Calculated properties

[LDA (VWN)] Fe2CoPdNi4 (C2/m), +1.5% [010] uniaxial strain: total magnetic moment per atom = 1.27 μ_B/atom
[DFT-LDA] Al2SeS, 2D sheet, biaxial strain ε_∥ = +3%: E_vac − E_CBM = 4.13 eV
[vdW-DF2] CuAu-ordered InGaP2 (remark: without LO-TO splitting): highest-frequency Γ mode without LO–TO splitting = 302 cm^-1 [measured: InGaP2 (alloy, F-43m): highest zone-centre phonon 372 cm⁻¹ (infrared transmission)]
[r²SCAN] ZrGeSi2O8 (P3m1): volume = 20.9 Å^3/atom
[SevenNet-0+D3(BJ) (machine-learned potential)] Hf2ZrS6 (P-3m1), +1.5% [1-100] uniaxial strain: volume = 21.7 Å^3/atom
[rev-vdW-DF2] CuCrNI (R3m), at a pressure of 4 GPa (remark: not the ground state): relative volume variation = -6.633 %
[GGA-PBEsol] HfNbSi2C4 (P3m1), uniaxially strained by +1.5% along [0001], zero transverse strain: DOS near E_F (about ±0.4 eV) = 0.269 states/eV per atom, energy relative to the unstrained structure = 2.219 meV/atom, σ_uniaxial (tensile > 0) = 4.497 GPa
[DFT-LDA] rock-salt InSe (Fm-3m): DOS near E_F (about ±0.2 eV) = 0.460 states/eV per atom, Fermi-surface average of v_F = 9.185 10⁵ m/s, G_Hill = 18.82 GPa, VRH Young's modulus = 51.48 GPa, c11 = 98.56 GPa, c12 = 47.92 GPa
[GW (G₀W₀@PBEsol)] Cu2WS2Se2 (Fmm2), at a pressure of 4 GPa: theoretical band gap = 1.10 eV
[r²SCAN] Ga3AsSb2 (I-4m2), -1.2% uniaxial strain along [001]: volume = 26.6 Å^3/atom
[r²SCAN] Ca2ScNbO6 (P4/mmm): theoretical smallest direct gap = 1.760 eV
[AM05] Sr2ZrRuO6 (I4/m), +2.4% [100] uniaxial strain: DOS near E_F (about ±0.2 eV) = 0.284 states/eV per atom, spin polarization ratio near the Fermi energy = -77.79 %, maximum local spin moment = 1.293 Bohr magnetons
[SCAN] Ba2ZrRuO6 (Fm-3m): DOS near E_F (about ±0.2 eV) = 0.715 states/eV per atom, maximum local spin moment = 0.000 Bohr magnetons
[GFN1-xTB (tight binding)] SnSi5 (Imm2): Debye temperature Θ_D from the average sound velocity = 417.8 K
[r²SCAN] InAgO (P-42m): volume = 20.1 Å^3/atom
[DFT-LDA] Nb2Mo2SSe7 (P3m1): DOS near E_F (about ±0.4 eV) = 0.388 states/eV per atom